Computed values

| Formula | Space group | Case | Theory | Remark | Result | experimental value |
|---|---|---|---|---|---|---|
| tetragonal Ge5C | I-4m2 | - | GFN1-xTB (tight binding) | - | mean atomic volume 20 Å^3/atom | - |
| monoclinic Co2PtCu | Cm | - | r2SCAN | doubtful: it includes the strain energy of another functional's geometry | enthalpy of formation 0.0 eV atom⁻¹ | - |
| orthorhombic ordered Sn0.25Si0.75O2 | Immm | (010) in-plane biaxial strain of +1.5% | PBEsol | - | longest Si bond length in the first coordination shell 2.006 Å | - |
| tetragonal RuMo2 | I4/mmm | - | PBEsol | - | mean atomic volume 15 Å^3/atom | - |
| monoclinic Au3CuSn4 | C2/m | - | r2SCAN | - | cell length a 13.15 Å; cell length b 4.336 Å; c-axis length 7.438 Å; ρ_calc 10.71 g/cm³; average nearest-neighbour interatomic distance 2.731 Å; β angle of the conventional unit cell 124.3 deg | - |
| Ta2InSnS4 | P-6m2 | -0.75% uniaxial strain along [0001] | PET-OMat-S (machine-learned potential) | - | mean atomic volume 21 Å^3/atom | - |
| orthorhombic PbCdSSe | Pmm2 | - | r2SCAN | doubtful | direction-averaged hole mass m_h (harmonic mean) 0.734 m0 | - |
| tetragonal KLaCr2O6 | P4/mmm | - | WC | doubtful | degree of spin polarisation around E_F 99.92 % | - |
| tetragonal Ni2CuAl3 | P4mm | - | PBEsol | - | enthalpy of formation -0.4 eV atom⁻¹ | - |
| open-framework Si (Si24) | Cmcm | - | PBEsol | - | calculated min. direct gap 0.485 eV | smallest direct gap = 1.51 eV (single crystal, optical absorption) |
| orthorhombic Y2Ni2O5 | Pbam | - | PBE+U | - | mean atomic volume 12 Å^3/atom | - |
| orthorhombic Ti3Pd3Ga2B | Amm2 | - | PET-OMat-S (machine-learned potential) | - | mean atomic volume 15 Å^3/atom | - |
| TiSn3S7Se | - | two-dimensional (2D) nanosheet | PBE | - | ionization energy 6.5 eV | - |
| MnFeCo3Ni3 | P-4m2 | - | LDA | - | net magnetization 1.3 μB/atom | - |
| NbTi3Si2Ge2 | Pmmm | +1% uniaxial strain along [001] | r2SCAN | - | N(E) within ~0.2 eV of E_F 0.550 states/eV per atom; E_strain 0.847 meV/atom; uniaxial stress (tension positive) 1.462 GPa | - |
| orthorhombic cobalt monoboride (CoB) | Pnma | pressurized to 2.5 GPa | PET-MAD-S 1.6 (machine-learned potential) | - | mean atomic volume 7 Å^3/atom | CoB (Pnma) at ambient pressure: volume = 7.86 Å³/atom (diffraction) |